HfSSe [R3m, no. 160], sheet, 2-layer; DFT-PBEsol (remark: doubtful); ionization energy 6.52 eV
Sn3SiS8 [C2/m], sheet, 2 layers; PBE+D3(BJ); ionization energy 6.55 eV
AlO6ScY2, (11-20) film, ~8 Å thick, outermost O replaced by Se; DFT-r2SCAN; ionization energy 7.06 eV
Nb2O5 [P2_1/m, no. 11], sheet, 2-layer; HSE06@PBE; ionization energy 10.42 eV; vs measured: Nb2O5 (phase not stated): ionisation energy 7.79 eV
tellurobismuthite (Bi2Te3), sheet, 2-layer; DFT (LDA); ionization energy 5.15 eV; vs measured: Bi2Te3 (R-3m): ionisation energy 5.3 eV (photoemission threshold)
O4SiSn(100) slab [Pmn2_1, no. 31], 4.5 Å thin film; DFT-PBEsol (remark: doubtful: the cell's symmetry or starting geometry may have kept it from a lower structure); ionization energy 6.81 eV
InO3Sc(11-20) slab [R3c, no. 161], 8.1 Å thin film; DFT-PBEsol; ionization energy 6.62 eV
3R-WS2 [R3m], sheet, 2 layers; DFT (LDA) (remark: doubtful); ionization energy 5.26 eV; vs measured: WS2 (R3m): ionisation energy 5.74 eV (film, 1 layer)
CdZnSe2 [R3m], (11-20) surface, 6.2 Å film; HSE06@PBE; ionization energy 6.25 eV
zinc-blende CSi(110) slab, H-passivated thin film, t = 7.7 Å; DFT-PBE; ionization energy 5.12 eV
beta-Ga2O3(100) slab, 12.1 Å thin film; PBE0@PBE; ionization energy 8.79 eV
A-type O3Y2(0001) slab, 5.9 Å thin film; DFT (LDA); ionization energy 6.76 eV
Pb2SSe(100) slab [Pmn2_1, no. 31], 8.6 Å thin film; HSEsol; ionization energy 4.94 eV
AlAsPSc(100) slab [Pmn2_1, no. 31], 6.1 Å thin film; DFT-r2SCAN; ionization energy 4.87 eV
Ge2SiSn(100) slab [C2/m, no. 12], H-passivated thin film, t = 20.5 Å; AM05; ionization energy 4.19 eV
CdMgS2(11-20) slab [P3m1, no. 156], 8.2 Å thin film; HSE06@PBE; ionization energy 7.05 eV
GaInPSb(11-20) slab [P3m1, no. 156], 6.3 Å thin film; DFT (LDA); ionization energy 4.99 eV
InGa2Al2As5 [R3m], (11-20) surface, 8.1 Å film; DFT (LDA); ionization energy 5.29 eV
SSeW [R3m, no. 160], sheet, 2-layer; DFT (LDA) (remark: doubtful); ionization energy 4.66 eV
O4TiZr(100) slab [Pmma, no. 51], 5.8 Å thin film; DFT-HSE06; ionization energy 7.44 eV
ZrO2, (100) film, about 8 Å thick, with S for the outermost O; MS2; ionization energy 6.81 eV
zinc-blende AlAs(110) slab, 6.1 Å thin film; HSE06@PBE; ionization energy 5.77 eV; vs measured: AlAs (F-43m): ionisation energy 6 eV
GeN4SiSn(010) slab [P2_1/m, no. 11], 7.9 Å thin film; r2SCAN+D3(BJ); ionization energy 5.86 eV
C, substitutional P (P_C) in a sheet, 1-in-32 replacement; DFT-PBEsol; ionization energy 4.42 eV